DFT (r2SCAN) predicts that Li2Cu5S5 (R3m) has a V/N of 15.9 Å^3/atom.
DFT (r2SCAN) predicts that Sm4Tl3Si2 (Cmmm) has a V/N of 25.8 Å^3/atom.
DFT (r2SCAN) predicts that Y3Mg2Sn3 (P6_3/mcm) has a V/N of 26.7 Å^3/atom.
r2SCAN+rVV10 gives NbCo2Au (Fm-3m) a V/N of 14.0 Å^3/atom.
r2SCAN+rVV10 gives LiCuFe2Se4 (Pc) a V/N of 21.7 Å^3/atom.
DFT (PBE) predicts that NdTeI (R-3m) has a V/N of 44.5 Å^3/atom.
HSEsol predicts that BaCu2TiSe4 (Ama2) has a V/N of 24.1 Å^3/atom.
r2SCAN+rVV10 predicts that Ge2OsI6 (C2/m) has a V/N of 33.9 Å^3/atom.
PBE0 gives Sc2O2(SO4) (I222) a V/N of 11.4 Å^3/atom.
DFT (r2SCAN) gives Rb2ZrF6 (P-3m1) a V/N of 17.2 Å^3/atom. In experiments on it, the volume is 17.60 Å³/atom (diffraction).
DFT (r2SCAN) predicts that PbGe2F10 (P-1) has a V/N of 12.9 Å^3/atom.
r2SCAN+U predicts that Fe2InO4 (P1) has a V/N of 12.1 Å^3/atom.
DFT (PBE) predicts that Ca2PdPb (Fm-3m) has a V/N of 26.1 Å^3/atom.
r2SCAN+rVV10 gives RbTi(CO3)2 (P6_3/mmc) a V/N of 12.6 Å^3/atom.
DFT (r2SCAN) gives cristobalite-type BAsO4 (I-4) a V/N of 11.4 Å^3/atom. When it is measured, the volume is 11.26 Å³/atom (diffraction).
DFT (r2SCAN) predicts that LaRhSbO6 (P312) has a V/N of 13.8 Å^3/atom.
r2SCAN+D4 predicts that Sb2OS2 (Pccn) has a V/N of 24.8 Å^3/atom. In the lab, Sb2OS2 (P-1) shows a volume of 21.36 Å³/atom (diffraction).
DFT (r2SCAN) predicts that BaMg3TiN4 (Cm) has a V/N of 13.9 Å^3/atom.
r2SCAN+U predicts that Sr2CuUO6 (P2/m) has a V/N of 13.7 Å^3/atom.
DFT (r2SCAN) gives TaBe2B5 (P-4m2) a V/N of 7.6 Å^3/atom.
DFT (r2SCAN) gives Na5VO4(SO4) (P-42m) a V/N of 15.2 Å^3/atom.
DFT (r2SCAN) predicts that CaCeF6 (Pmma) (no spin) has a V/N of 12.6 Å^3/atom.
r2SCAN+rVV10 gives RbKPb2S3 (Cc) a V/N of 30.8 Å^3/atom.
DFT (r2SCAN) gives marcasite-type FeP2 (Pnnm) a V/N of 12.6 Å^3/atom.
DFT (PBE) predicts that BaUAu4Si4 (P4/mmm) has a V/N of 20.1 Å^3/atom.
r2SCAN+rVV10 gives SbAs3Se6 (P2_1) a V/N of 27.1 Å^3/atom.
DFT (PBE) gives NaYSe2 (Fd-3m) a V/N of 25.8 Å^3/atom.
r2SCAN+U gives PbVO3 (P4mm) a V/N of 13.7 Å^3/atom. When it is measured, the volume is 13.53 Å³/atom (300 K, diffraction).
DFT (r2SCAN) gives FeCN2 (P6_3/mmc) a V/N of 10.2 Å^3/atom. In experiments on it, the volume is 10.87 Å³/atom (293 K, diffraction).
DFT (r2SCAN) gives In2Bi (R-3m) a V/N of 29.0 Å^3/atom.
DFT (PBE) gives AuGaBi (P4/nmm) a V/N of 24.9 Å^3/atom.
DFT (PBE) predicts that CsCdP (P4/nmm) has a V/N of 31.3 Å^3/atom.